Calculated properties

1. InCu2Sb (space group P-6m2), (11-20) surface, 8.4 Å film: PBE work function 4.4 eV
2. WGeSi, (110)-oriented film, about 9 Å thick, with vanadium in place of the outermost germanium: PBE work function 4.8 eV
3. CoPtGeSi (space group No. 31), (100) slab, 7.0-Å-thick slab: PBEsol work function 4.8 eV
4. ordered Sc₀.₅In₀.₅N, (110)-oriented film, roughly 9 Å in thickness, a {100} face of the cubic parent, outermost scandium substituted with yttrium: PBE work function 3.3 eV
5. ThOs₂Si₂ (space group No. 139), (100) slab, 8.4-Å-thick slab: r2SCAN+SOC work function 4.3 eV
6. TaMoS₄ (space group No. 6), ultrathin sheet, 1L nanosheet: PBE work function 6.0 eV
7. FeNiCu (space group No. 156), (112̄0) slab, 6.2-Å-thick slab: PBEsol work function 4.5 eV
8. B2 NiAl, (110) slab, 18.2-Å-thick slab: LDA work function 4.9 eV [experiment: work function = 4.8 eV (single crystal, (110) face)]